HSE06@PBE run on HfO2 (P42/nmc), (100) surface, 10.8 Å film finished: calculated lowest direct bandgap = 5.541 eV; vs lab value: bulk HfO2 (monoclinic, P21/c): smallest direct gap 5.61 eV (powder, 300 K, diffuse reflectance)
WC run on WZ indium(III) phosphide finished: calculated lowest direct bandgap = 0.394 eV; vs lab value: InP (P63mc): band gap 1.42 eV (nanostructure, 300 K, photoluminescence)
HSE06@PBE run on ordered Ge0.5Si0.5O2 (I41md, #109), (110)-oriented surface, 8.7 Å thick layer finished: calculated lowest direct bandgap = 4.607 eV
HSE06@PBE run on GeBiSbTe4 (P21/m) finished: calculated lowest direct bandgap = 0.680 eV; vs lab value: GeBiSbTe4 (trigonal, R-3m): band gap 0.2 eV
HSE06@PBE run on CdSb-type zinc monoarsenide, (001)-oriented surface, 7.6 Å thick layer finished: calculated lowest direct bandgap = 1.506 eV
DFT (LDA) run on molybdic oxide-II, 2D sheet, 1-layer-thick film finished: calculated lowest direct bandgap = 2.506 eV; vs lab value: MoO3 (orthorhombic alpha-MoO3, Pnma): smallest direct gap 3.2 eV (nanostructure, diffuse reflectance spectroscopy)
DFT-r2SCAN run on cotunnite-type barium dihydride, (010)-oriented surface, 8.2 Å thick layer finished: calculated lowest direct bandgap = 3.333 eV
DFT-HSE06 run on ordered K0.5Na0.5H (P4/mmm, #123) finished: calculated lowest direct bandgap = 3.723 eV
PBE0@PBE run on GaPN2O (Cm, #8), (010)-oriented surface, 13.2 Å thick layer finished: calculated lowest direct bandgap = 5.377 eV
PBE0@PBE run on Rb4PtPdC4 (P-3m1, #164), (11-20)-oriented surface, 5.3 Å thick layer finished: calculated lowest direct bandgap = 2.118 eV
HSE06@PBE run on ordered InSe0.5S0.5 (P3m1, #156), 2D sheet, N = 2 layers finished: calculated lowest direct bandgap = 1.888 eV
DFT-HSE06 run on ordered SnS0.5Se0.5 (R-3m, #166), (11-20)-oriented surface, 4.1 Å thick layer finished: calculated lowest direct bandgap = 2.032 eV